According to PBEsol, α-Mn$_{3}$O$_{4}$ has a lattice constant c of 9.312 Å. As measured, it has a = 5.762, c = 9.47 Å (hausmannite). At the PBE level, orthorhombic Os$_{2}$Si$_{3}$ (space group Pbcn) shows a lattice constant c of 5.621 Å. In the lab, Os2Si3 (Pbcn) shows a = 11.094, b = 8.927, c = 5.551 Å (diffraction, on the paper's own axes). At the PBEsol level, tetragonal LaC$_{2}$ (space group I4/mmm) shows a lattice constant c of 6.529 Å. Measurements on it find c = 6.58 Å (C11_a). At the r2SCAN level, B11 ZrAg (space group P4/nmm) shows a lattice constant c of 6.606 Å. Measurements on ZrAg (P4/nmm) find a = 3.468, c = 6.603 Å (diffraction).